Computed values

Q: What does PET-OMAD-S (machine-learned potential) give for rhombohedral Ni₃S₂ (remark: without LO-TO splitting)?
A: The top optical phonon is 362 cm-1.
As measured, it has a highest zone-centre phonon of 351 cm⁻¹ (Raman).